optB88-vdW gives MnFePtNi9 [P3m1] a magnetization M of 0.99 μB/atom.

PBE predicts that SnHfSiO6 [P2] (+2% uniaxial strain along [010]) (remark: doubtful: it includes the strain energy of another functional's geometry) has a strain energy per atom of 0.245 meV/atom.

GFN1-xTB (tight binding) gives indium nitride a second-order elastic constant C44 of 22.88 GPa, a Hill-averaged Poisson ratio of 0.335, an empirically predicted hardness HV of 4.313 GPa, a polycrystalline longitudinal sound velocity of 4.325 km s⁻¹, a transverse sound velocity vt of the polycrystalline aggregate of 2.156 km s⁻¹ and a θD from the mean sound velocity of 277.9 K. Experimentally, InN (P63mc) has a nanoindentation hardness of 8.8 GPa (295 K, nanoindentation on the basal faces) and a Debye temperature of 660 K (298 K). Experimentally, InN (P63mc) has a C44 of 55 GPa (film, grazing-incidence inelastic x-ray scattering).

PBEsol gives TiRuO4 [P2_1/c] (at 5 GPa) an a-axis lattice constant of 4.815 Å, a b of 4.801 Å, a length of lattice vector c of 4.844 Å, a calculated density of 6.316 g/cm^3, an average nearest-neighbor distance of 1.955 Å and a shortest Ti–X distance (X in the first shell) of 1.955 Å.

MACE-MPA-0 (machine-learned potential) predicts that BiFe2AlO6 [R3] (-4.5% biaxial strain in the (0001) plane, other dimensions held) has a strain energy per atom of 53.51 meV/atom and a mean in-plane normal stress in the tension-positive convention of -19.11 GPa.

PBEsol gives MgZn2S3 [P3m1] an a-axis lattice constant of 3.850 Å, a length of lattice vector c of 9.478 Å, a calculated density of 3.429 g/cm^3 and an average nearest-neighbor distance of 2.337 Å.

PBE predicts that KTiHf2O6 [C2/m] has a ΔEf of -2.90 eV per atom.

HSE06 predicts that a free-standing 2D crystal of GeSb2Se2Te2 (remark: doubtful: the step to a band edge, which was taken from another method's bands, may not hold here) has an electron affinity (EA) of 4.91 eV.

rev-vdW-DF2 predicts that indium(I) bromide [Cmcm] has an a-axis lattice constant of 4.509 Å, a b of 12.34 Å, a length of lattice vector c of 4.629 Å, a calculated density of 5.021 g/cm^3, an average nearest-neighbor distance of 3.034 Å and a shortest In–X distance (X in the first shell) of 3.034 Å. Experiment gives it a = 4.46, b = 12.39, c = 4.73 Å (diffraction, on the paper's own axes) and a density of 4.96 g/cm³ (orthorhombic).

PBEsol gives vanadium carbide [P-6m2] (-2% biaxial strain in the (0001) plane) (remark: without LO-TO splitting) a top zone-centre optical mode of 590 cm^-1.

r²SCAN gives CdHgSe2 [P-4m2] an average volume per atom of 29.3 Å3/atom.

HSEsol gives ZnSn3O4 [I4mm] (+1% uniaxial strain along [001]) a calculated band gap of 1.90 eV.